Calculated properties

| Compound | Space group | Case | Theory | Remark | Result | observed |
|---|---|---|---|---|---|---|
| Bi₂CdO₄ | C2/m | - | r²SCAN+D4 | - | V/N 16.9 Å3/atom | Bi2CdO4 (I41/amd): volume = 17.49 Å³/atom (293 K, diffraction) |
| LiYTe₂ | P3m1 | - | r²SCAN+rVV10 | - | formation energy from the elements -1.50 eV/atom | - |
| CaBi₂ZrO₆ | P2₁/c | - | r2SCAN meta-GGA | - | density 7.44 g cm⁻³; energy above the lowest-energy combination of other phases 36 meV/atom; cohesive energy (E_coh) 5.34 eV/atom | - |
| MgZnSeS | P3m1 | (112̄0) face | r²SCAN+rVV10 | - | specific surface energy 0.62 J m⁻² | - |
| LaPdSb | P6₃mc | - | GGA-PBEsol | - | magnetic moment 0.00 μB per atom | - |
| LaLuSi | I4/mmm | - | r²SCAN+rVV10 | - | density 7.05 g cm⁻³; energy above the lowest-energy combination of other phases 4 meV/atom; cohesive energy (E_coh) 5.20 eV/atom; electronic density of states at the Fermi level N(EF) 0.52 per eV per atom | - |
| NbO₂Cl | P2₁/m | - | r²SCAN+D4 | - | density 3.60 g cm⁻³; energy above the lowest-energy combination of other phases 16 meV/atom | - |
| NiB | Cmcm | (111) face | RPBE | - | carbon adsorption energy calculated with the RPBE functional 2.88 eV; oxygen adsorption energy calculated with the RPBE functional -0.27 eV; ΔE_C* − ΔE_O* (RPBE) 3.15 eV | - |
| YCo2B2 | I4/mmm | - | r2SCAN meta-GGA | - | magnetic moment 0.00 μB per atom | - |
| O-bridged dimer NC-Si-O-Si-H (ε = +1.5%) | - | - | VASP (PBE, half hole) | - | N 1s core-level shift -1.16 eV; Si 2p core-level shift of the left atom 1.35 eV | - |
| NbAs | I4₁md | (103) face | r2SCAN meta-GGA | - | specific surface energy 1.96 J m⁻² | - |
| GaAs containing 10^19.5 Be atoms/cm³, grown at 900 °C and anion richness 0.4 (0 = anion-poor, 1 = anion-rich) | - | - | Our DFT code (r²SCAN) | - | decimal logarithm of the hole number density per cubic centimetre 19.50; log₁₀(compensating charge density/cm⁻³) 12.8; dopant supersaturation -0.568 eV | - |
| alpha-PbO2 | Pbcn | - | HSE06+D3 | - | magnetic moment 0.00 μB per atom | - |
| LiBaPt | Pnma | - | r2SCAN meta-GGA | - | density 7.51 g cm⁻³; energy above the lowest-energy combination of other phases 13 meV/atom; cohesive energy (E_coh) 3.73 eV/atom; electronic density of states at the Fermi level N(EF) 0.32 per eV per atom | - |
| In₂Hf₂Nb₂N₃ | R3̄m | - | r2SCAN meta-GGA | - | magnetic moment 0.00 μB per atom | - |
| ErAuIn | P6̄2m | (112̄1) face | learned potential, on a structure that it relaxed and DFT didn't | - | H adsorption energy from a machine-learned potential (structure relaxed with the same potential) -0.52 eV; energy of adsorption of CH₃ from a machine-learning force field (MLFF) at the MLFF-relaxed geometry 0.38 eV; adsorption energy difference E_ads(H) − E_ads(CH₃) from MLIP relaxations -0.90 eV | - |
| PrPtP | P6₃/mmc | - | r2SCAN meta-GGA | 4f moments left out | magnetic moment 0.00 μB per atom | - |
| CaSn₃ | Pm3̄m | (100) face | GGA-PBE | - | specific surface energy 0.51 J m⁻² | - |
| Ca₂Hf₅Be₁₂ | R3̄m | NM calculation | r2SCAN meta-GGA | - | density 6.16 g cm⁻³; cohesive energy (E_coh) 4.42 eV/atom; electronic density of states at the Fermi level N(EF) 0.494 per eV per atom | - |
| Ti3N2 | I4/mmm | - | r2SCAN meta-GGA | - | formation energy from the elements -1.63 eV/atom | - |
| Ce:{Y₉Ca₃}[Hf₄Mg₄](Al₉Si₃)O₄₈ | - | - | VASP (LDA) | - | luminescence energy 2.389 eV; phonon-induced line width at room temperature 274 meV | - |
| PbHfO₃ | R3c | - | r2SCAN meta-GGA | - | ion-clamped dielectric constant (r²SCAN) 5.42 | - |
| Ti overlayer separated from the (110) face of GaP by 3 silicon planes | - | - | Our DFT code (PBE) | - | electron barrier height 1.47 eV; log10 of the midgap density of states 13.18 per eV and cm²; interfacial separation energy 2.78 J m⁻² | - |
| H–Si–O–Si–OCH₃ dimer configuration under +2% strain | - | - | VASP (PBE, initial state) | - | O 1s core-level shift -0.16 eV; Si 2p core-level shift of the left atom 0.46 eV; shift in 2p binding energy of the Si atom on the right 0.80 eV | - |